Computed values

Within DFT-PBEsol, CaNiCu$_2$ intermetallic (R3m) is found to have a V/N of 17 A^3/atom.
epsilon-triiron nitride was studied in OFR2, where its magnetization M equals 1.5 μB per atom. Experimentally, it has a saturation moment per atom of 1.5 μB (spontaneous magnetisation).
Within DFT-PBEsol, Ag$_4$SnGe (silver tin germanide) (P1) is found to have a crystallographic density D$_x$ of 9.548 g/cm3, a mean nearest-neighbour (NN) spacing of 2.851 angstrom, a mean interatomic distance between tin and its 12 nearest neighbouring atoms of 2.975 angstrom and a mean interatomic distance between germanium and its 12 nearest neighbouring atoms of 2.944 angstrom.
Ta3HfC4 (Pmmm) was studied in DFT-PBEsol, where its Debye temperature derived from elastic moduli equals 587.7 K.
Mn6Zn2CN (Fm-3m) was studied in DFT (r2SCAN) (remark: doubtful: two programs disagree under PBEsol), where its V/N equals 13 A^3/atom.
CdPb$_3$Se$_3$Te (R3m) was studied in PET-MAD-S 1.6 (machine-learned potential), where its Hill-averaged shear modulus G$_H$ equals 8.26 GPa, its modulus of elasticity (Hill average) equals 22.14 GPa, its c$_{11}$ equals 53.33 GPa, its c$_{12}$ equals 39.50 GPa, its c$_{13}$ equals 11.57 GPa and its c$_{33}$ equals 19.71 GPa.
Ir$_3$Rh intermetallic (Pm$\bar{3}$m) was studied in hybrid DFT (HSE06), where its lowest optical-branch frequency at the BZ center (negative for an imaginary mode) equals 147.5 cm^-1.
Within DFT (LDA), LuOs$_2$Al$_2$B (lutetium osmium aluminum boride) (P4/mmm) is found to have a density of states N(E) averaged over approximately E$_F$ ± 0.2 eV of 0.353 states/eV per atom.
Within DFT (r2SCAN), Ti$_3$RuRh$_2$ intermetallic (P4/mmm) is found to have a lowest optical-branch frequency at the BZ center (negative for an imaginary mode) of 97.47 cm^-1.
Pt$_4$Si$_3$Ge (Pm) was studied in SevenNet-0 (machine-learned potential) (remark: without LO-TO splitting), where its highest Γ-point phonon frequency equals 361 cm^-1.
Within hybrid DFT (HSE06), YCuSnSe$_2$S (Cc) (+2.4% (100) biaxial strain) is found to have a calculated band gap E$_g$ of 2.0 eV.
CaCdCu$_4$ intermetallic (F$\bar{4}$3m) was studied in DFT-PBEsol (remark: without LO-TO splitting), where its highest Γ-point phonon frequency equals 260 cm^-1.
Within PET-OMat-S (machine-learned potential), Lu$_2$Zn$_2$Al$_4$SiGe (Amm2) is found to have a formation energy from the elements of -0.3 eV atom⁻¹.
Pt2Pd3 (I4/mmm) (+1.5% biaxial strain in the (110) plane, other dimensions held) was studied in EAM (force field), where its energy relative to the unstrained structure equals 10.16 meV/atom and its avg. in-plane stress (+ = tension) equals 6.842 GPa.
trirutile magnesium tantalate ((001) plane strained biaxially by +3%, remaining dimensions unchanged) was studied in DFT (r2SCAN), where its mean nearest-neighbour (NN) spacing equals 2.006 angstrom, its minimum first-shell coordination distance d$_{min}$ of O equals 1.979 angstrom and its distance from oxygen to the furthest atom in its first coordination sphere equals 2.173 angstrom.
Within BEEF-vdW, ZrNiAgAl intermetallic (P$\bar{3}$m1) is found to have a density of states N(E) averaged over approximately E$_F$ ± 0.2 eV of 0.555 states/eV per atom.